{"compound": "CdBeSeTe", "space_group": "No. 25", "system": "+1% uniaxial strain along [001]", "method": "HSE06", "calculated min. direct gap [eV]": 1.801}
{"compound": "Pb2HfGeO8", "space_group": "No. 44", "method": "HSE06", "calculated min. direct gap [eV]": 1.773}
{"compound": "MgCd3Zn2Se6", "space_group": "P3m1", "system": "+1.6% biaxial strain in the (11-20) plane", "method": "PBEsol+D3", "calculated min. direct gap [eV]": 0.573}
{"compound": "AlBN2", "space_group": "No. 160", "system": "at 10 GPa", "method": "HSE06", "calculated min. direct gap [eV]": 5.196}
{"compound": "RuHfI6", "space_group": "No. 162", "system": "-1.5% biaxial strain in the (0001) plane", "method": "LDA", "calculated min. direct gap [eV]": 1.028}
{"compound": "Zn5CdSe6", "space_group": "No. 156", "method": "PBE0", "calculated min. direct gap [eV]": 2.652, "experimental value": "Zn5CdSe6 (alloy, F-43m): band gap = 2.43 eV (295 K, free-exciton photoluminescence)"}
{"compound": "Mg2CdZnO4", "space_group": "P-4m2", "system": "+1% biaxial strain in the (001) plane", "method": "HSE06", "calculated min. direct gap [eV]": 2.919}
{"compound": "zinc-blende CdS", "space_group": "F-43m", "system": "+1% uniaxial strain along [001]", "method": "HSE06", "calculated min. direct gap [eV]": 1.887, "experimental value": "unstrained CdS (sphalerite, F-43m): band gap = 2.42 eV (298 K)"}
{"compound": "Ge2C3", "space_group": "No. 12", "method": "LC-ωPBE", "calculated min. direct gap [eV]": 7.247}
{"compound": "InK3I4", "space_group": "No. 139", "method": "HSE06", "calculated min. direct gap [eV]": 2.853}
{"compound": "AuLaOS", "space_group": "No. 129", "method": "HSE06", "calculated min. direct gap [eV]": 1.329}
{"compound": "rhombohedral perovskite NbKO3", "system": "+2% biaxial strain in the (0001) plane", "method": "HSE06", "calculated min. direct gap [eV]": 4.711}